Computed values

Within r²SCAN, the tantalum cobalt boride Ta$_2$CoB$_2$ (space group P4/mbm) is found to have a modulus of rigidity (G) of 184 GPa and an E of 452 GPa.

Within r²SCAN, ordered K$_{0.5}$Na$_{0.5}$OH (space group I4/mcm) is found to have a density of 2.25 g cm⁻³, a decomposition energy ΔE$_d$ (compound minus competing phases) of 15 meV per atom and a cohesive energy (E$_{coh}$) of 3.47 eV/atom.

Within r²SCANh, Bi$_3$SbO$_7$ (space group P-1) is found to have a calculated VBM–CBM gap of 3.60 eV. Measurements on it find a band gap of 2.71 eV (powder, UV-vis diffuse reflectance).

Within r²SCAN, Cs$_2$Li$_2$GeO$_4$ (space group Ibam) is found to have a magnetic moment per atom of 0.00 μB per atom.